Simulation summary

- rhombohedral VGe2Sb [R3m], -0.8% (0001) biaxial strain: DFT (PBEsol) lattice constant a 3.603 Å, lattice constant c 20.23 Å, density 6.964 g/cm³, mean distance to the nearest neighbour 2.565 Å, shortest distance from Ge to its first shell of neighbours 2.513 Å, longest distance from Ge to its first shell of neighbours 3.003 Å
- InNaO [P4/mmm], +1% biaxial strain in the (001) plane: DFT (PBEsol) lattice constant a 3.380 Å, lattice constant c 4.437 Å, density 5.038 g/cm³, mean distance to the nearest neighbour 2.276 Å, shortest distance from Na to its first shell of neighbours 2.390 Å, longest distance from Na to its first shell of neighbours 2.390 Å
- tetragonal In3PAs2 [I-4m2], -1.5% (001) biaxial strain: DFT (PBEsol) lattice constant a 4.198 Å, lattice constant c 18.32 Å, density 5.403 g/cm³, mean distance to the nearest neighbour 2.586 Å, shortest distance from As to its first shell of neighbours 2.616 Å, longest distance from As to its first shell of neighbours 2.616 Å
- Ru3Ni [Immm], at 3 GPa: DFT (PBEsol) lattice constant a 2.742 Å, lattice constant b 4.230 Å, lattice constant c 8.749 Å, density 11.84 g/cm³, mean distance to the nearest neighbour 2.430 Å, shortest distance from Ni to its first shell of neighbours 2.400 Å
- tetragonal Y2CuO4 [I4/mmm], at p = 4 GPa: DFT (PBEsol) lattice constant a 3.804 Å, lattice constant c 11.38 Å, density 6.159 g/cm³, mean distance to the nearest neighbour 2.078 Å [observed: Y2CuO4 (I4/mmm) at ambient pressure: a = 3.86, c = 11.72 Å (powder, X-ray diffraction)]
- orthorhombic ZrVMn [Imma]: DFT (PBE) lattice constant a 5.061 Å, lattice constant b 5.179 Å, lattice constant c 7.058 Å, density 7.076 g/cm³, mean distance to the nearest neighbour 2.655 Å, shortest distance from Mn to its first shell of neighbours 2.528 Å
- NASICON-type RbSn2P3O12, -0.8% strain applied along the [0001] axis: r2SCAN meta-GGA lattice constant a 8.360 Å, lattice constant c 23.92 Å, density 4.183 g/cm³, mean distance to the nearest neighbour 1.659 Å, shortest distance from Sn to its first shell of neighbours 2.021 Å, longest distance from Sn to its first shell of neighbours 2.047 Å [observed: unstrained RbSn2P3O12 (NASICON type, R-3): density 4.187 g/cm³ (single crystal, 298 K, X-ray density, single-crystal X-ray diffraction); unstrained RbSn2P3O12 (R-3): a = 8.34, c = 24.007 Å (293 K, diffraction)]
- orthorhombic lanthanum tantalate: DFT-LDA lattice constant a 3.925 Å, lattice constant b 14.49 Å, lattice constant c 5.561 Å, density 8.064 g/cm³, mean distance to the nearest neighbour 2.008 Å [observed: a = 3.935, b = 14.757, c = 5.633 Å (diffraction, on the paper's own axes)]